formula	space group	method	formation energy [eV/atom]	experiment
CuSO4	Pnma	MS2	-1.1	formation enthalpy = -184.36 kcal/mol (chalcocyanite)
CsCuZrS₃	Cmcm, #63	HSEsol	-1.5	-
ErPdSb	F-43m	vdW-DF-cx	-1.1	-
Ca2CuO3	Immm	BEEF-vdW	-2.2	-
BaHgS₂	Pmc2₁, #26	MS2	-1.3	-
full-Heusler Ru₂VSi	-	PET-OMat (a learned potential that was trained on PBE), at its own relaxed structure and not DFT's	-0.5	-
beta-trigermanium tetranitride	-	rVV10	0.0	Ge3N4 (phase not stated): formation enthalpy = -15.1 kcal/mol (298 K)
Tb₄GaSbS₉	Aea2, #41	DFT (LDA)	-1.6	-
gahnite (zinc aluminate)	-	B3LYP	-2.9	formation enthalpy = -493.6 kcal/mol (gahnite, 298 K)
cobalt diphosphide (CoP₂)	P2₁/c, #14	r²SCAN0	-0.4	-
Th7Rh3	P63mc	OFR2	-0.6	formation enthalpy = -757.3 kJ/mol (hexagonal, 298 K)
monoclinic caesium dihydrogen phosphate	P2₁/m, #11	BLYP	-1.8	formation enthalpy = -374 kcal/mol (298 K)
B6P	R-3m	vdW-DF3-opt2	-0.3	formation enthalpy = -0.19204 eV/atom (298 K, from white phosphorus; uncertainty up to 25 kcal/mol; assumed Debye temperature used, vapour equilibrium)
ScRh₃	Pm3̄m, #221	optB86b-vdW	-0.6	formation enthalpy = -207 kJ/mol (give or take 0.015, by direct synthesis calorimetry)
RbInS2	C2/c	vdW-DF3-opt2	-1.0	-
cubic perovskite potassium trifluoronickelate	-	r²SCAN+D3	-2.7	-